Computed values

Compound  Space group  Case  Functional  Remark  Result  measured
monoclinic Al2Ge2O7  C2/m  -  SevenNet-0 (machine-learned potential)  -  volume 11 Å³/atom  Al2Ge2O7 (C2/c): volume 11.39 Å³/atom (diffraction)
orthorhombic MoZrTe4  Pmmn  -  LDA  -  volume 27 Å³/atom  -
orthorhombic Ba2SiO4  Fddd  -  MACE-MPA-0 (machine-learned potential)  -  volume 18 Å³/atom  Ba2SiO4 (Pnma): volume 15.84 Å³/atom (diffraction)
Ga4AlAsSb4  R3m  -  SevenNet-0 (machine-learned potential)  without LO-TO splitting  maximum zone-center phonon frequency (no LO-TO splitting) 285 cm^-1  -
trigonal AlInCaGe2  P3m1  -  MS0  doubtful: it includes the strain energy of another functional's geometry  heat of formation -0.3 eV per atom  -
CuAu-type GaInP2  -  -  RPA@r²SCAN  -  ΔE_mix vs. F-43m InP and F-43m GaP 28.15 meV/atom  -
CuAg3  P-6m2  -  HSE06  -  heat of formation 0.1 eV per atom  -
cubic TaCrSrBaO6  F-43m  under an applied pressure of 6 GPa  HSE06  not the ground state  frequency of the lowest Γ-point optical mode (negative values denote imaginary frequencies) 80.66 cm^-1  -
Mo2O3  R-3c  -  PBEsol  without LO-TO splitting  maximum zone-center phonon frequency (no LO-TO splitting) 725 cm^-1  -
rhombohedral GeBiSe3  R-3  -  PET-OMat-S+D3(BJ) (machine-learned potential)  -  frequency of the lowest Γ-point optical mode (negative values denote imaginary frequencies) 25.76 cm^-1  -
tetragonal Zn4SeS2Te  I-4  -  HSE06  -  calculated energy gap 2.6 eV  -
monoclinic Bi3SbS4Te2  Pm  -  r²SCAN+D3(BJ)  doubtful  static dielectric constant ε0 119  -
cubic Sc3Ge  Pm-3m  -  TPSS  -  density of electronic states g(E) within roughly 0.2 eV on either side of the Fermi level 1.738 states/eV per atom; ⟨vF⟩ 2.058 10⁵ m/s  -
monoclinic BiSb3In4O12  Pm  -  r²SCAN+D4  -  hole effective mass (harmonic mean over directions) 2.359 mₑ  -
monoclinic LaAcCs2Se2S2  P2/m  -  r²SCAN+SOC  -  volume 36 Å³/atom  -
LuSbO4  P2/c  -  HSE06  -  effective mass of electrons 0.39 mₑ  -